Simulation summary

HSE06 run on MgFe2O4 [I41/amd, tetragonal], -0.8% [100] uniaxial strain finished: highest spin moment of any atom = 4.216 μB; vs experimental value: MgFe2O4 (spinel, Fd-3m): ordered moment 2.48 μB (for Fe, Fe3+ on octahedral B site, 14 mol% Mg on A sites, neutron diffraction)
PBE+U run on FeF2 [P42/mnm, tetragonal] finished: highest spin moment of any atom = 3.642 μB; vs experimental value: ordered moment 4 μB (for Fe, 23 K)
PBE+U run on Eu2Sc2Pt7Si2 [Pbam, orthorhombic] finished: highest spin moment of any atom = 6.680 μB
PBE run on V3Ni2Si3 [Cmcm, orthorhombic] finished: highest spin moment of any atom = 0.000 μB
LAK run on VHf2TaO8 [Cmm2, orthorhombic] finished: highest spin moment of any atom = 1.826 μB
PBE run on CaMn2Al9 [P6/mmm, hexagonal] finished: highest spin moment of any atom = 0.000 μB
PBE+U run on LiCo2C2O7 [Cc, monoclinic] finished: highest spin moment of any atom = 2.930 μB
PBE+U run on Sr4MoMn3O12 [P4/mmm, tetragonal] finished: highest spin moment of any atom = 3.890 μB
PBEsol run on Fe4N [Pm-3m, cubic] (remark: doubtful) finished: highest spin moment of any atom = 2.971 μB; vs experimental value: ordered moment 2.98 μB (E2_1 cubic, for Fe, 1a site)
PBEsol run on La2FeScO6 [P4/mmm, tetragonal], at a pressure of 20 GPa (remark: doubtful) finished: highest spin moment of any atom = 1.982 μB
PBE+U run on Rb2K4V2O7 [Pc, monoclinic] finished: highest spin moment of any atom = 0.930 μB
PBE run on VWN2Se2 [P4/mmm, tetragonal] finished: highest spin moment of any atom = 0.940 μB
r2SCAN run on SrZnMnF7 [C2, monoclinic] finished: highest spin moment of any atom = 3.750 μB
revTPSS run on CdMnTe2 [Pmmm, orthorhombic], sheared by +3.6% between the [010] and [100] axes finished: highest spin moment of any atom = 4.150 μB
LDA run on V3MoO6 [R3, rhombohedral] finished: highest spin moment of any atom = 1.183 μB
PBEsol run on KFeHf2O6 [Amm2] (remark: not the ground state) finished: highest spin moment of any atom = 3.891 μB
PBE run on Ni2Cu13Sb12 [C2, monoclinic] finished: highest spin moment of any atom = 0.000 μB
HSE06 run on MgCuO2 [Pmn21] finished: highest spin moment of any atom = 0.774 μB
PBE run on AuFeV2O7 [C2, monoclinic], (001) biaxial strain, ε∥ = +1.5%, ε⊥ = 0 finished: highest spin moment of any atom = 3.931 μB, strain-induced change in total energy = 2.151 meV/atom, average in-plane normal stress (+ tensile, − compressive) = 2.034 GPa
HSEsol run on TiRu2NbO8 [Cmmm, orthorhombic] finished: highest spin moment of any atom = 0.943 μB
optB88-vdW run on FeI3O9 [P63, hexagonal], +1.6% [0001] uniaxial strain (remark: not the ground state; doubtful) finished: highest spin moment of any atom = 3.921 μB; vs experimental value: unstrained FeI3O9 (P63): ordered moment 4.08 μB (for Fe, 1.6 K, neutron powder diffraction)
PBE run on MnTi2SnO6 [R3, rhombohedral], (0001)-plane biaxial strain: +1% finished: highest spin moment of any atom = 4.397 μB
PBE run on KRbCr2O3 [R-3m, rhombohedral], at a pressure of 3 GPa (remark: doubtful) finished: highest spin moment of any atom = 2.375 μB
PBEsol+U run on Cd2Mn3O8 [C2/m], +3% biaxial strain in the (010) plane finished: highest spin moment of any atom = 2.995 μB
PBE+U run on CsRbMnF6 [F-43m, cubic] finished: highest spin moment of any atom = 2.932 μB
B3LYP run on MgMnOS [Cm] finished: highest spin moment of any atom = 4.348 μB
PBE+U run on Gd2Cu9Mn3P7 [Pm] finished: highest spin moment of any atom = 6.880 μB
HSE06 run on EuGaO3 [C2/m, monoclinic] finished: highest spin moment of any atom = 5.896 μB
r2SCAN run on ZrTi2VO8 [Cm, monoclinic] finished: highest spin moment of any atom = 0.989 μB
PBE run on BaCrS2 [P4/nmm, tetragonal] finished: highest spin moment of any atom = 3.387 μB
vdW-DF-C09 run on HfVTi2O8 [Cmmm], -0.8% uniaxial strain along [100] finished: highest spin moment of any atom = 0.828 μB
PBEsol run on MnW2Si [Fm-3m, cubic] (remark: not the ground state) finished: highest spin moment of any atom = 1.767 μB